| compound | space group | case | experiment | functional | remark | result |
|---|---|---|---|---|---|---|
| Al3AuGe2In3 | P-62m | - | - | HSE06 hybrid DFT | - | theoretical band gap Eg 0.0 eV |
| IrLiSiTi | F-43m | - | - | TPSS | - | E_form -0.8 eV per atom |
| Ca3In2O5Se | P4/mmm | - | - | GGA-PBEsol | - | density 4.756 g/cm³; average nearest-neighbor distance 2.307 Å; a 4.100 Å; c lattice constant 10.57 Å; mean first-shell distance ⟨R⟩ for the Ca site 2.783 Å |
| S8TiVZr2 | P-3m1 | at a pressure of 4 GPa | - | rev-vdW-DF2 | - | largest on-site spin moment 1.076 Bohr magnetons |
| C29H23OP | Cc | - | volume = 10.57 Å³/atom (273 K, diffraction) | PET-OMAD-S+D3(BJ) (machine-learned potential) | doubtful: the cell isn't fully relaxed | cell volume per atom 10 Å3/atom |
| AgBi2Pd9 | P4/mmm | - | - | GGA-PBEsol | without LO-TO splitting | highest Γ-point phonon frequency 197 cm⁻¹ |
| Cd4Mg3Se7 | R3m | - | - | GGA-PBEsol | - | K0 50 GPa |
| Ga3In5Te8 | Pm | +1% equibiaxial strain in (001) | - | GGA-PBEsol | doubtful | elastic strain energy 1.540 meV/atom |
| C6H8N2 | P2_1/c | - | - | evGW0@r²SCAN | - | theoretical band gap Eg 5.8 eV |
| bcc Sb | - | at a pressure of 2 GPa | Sb (R-3m) at ambient pressure: volume = 29.96 Å³/atom (4 K, diffraction) | HSEsol | - | cell volume per atom 25 Å3/atom |
| Al8P3Sb5 | P3m1 | - | - | r2SCAN meta-GGA | - | direction-averaged hole mass mh (harmonic mean) 0.303 m₀ |
| BaMoS4 | I4_1/a | - | - | PET-MAD-S 1.6 (machine-learned potential) | without LO-TO splitting | highest Γ-point phonon frequency 496 cm⁻¹ |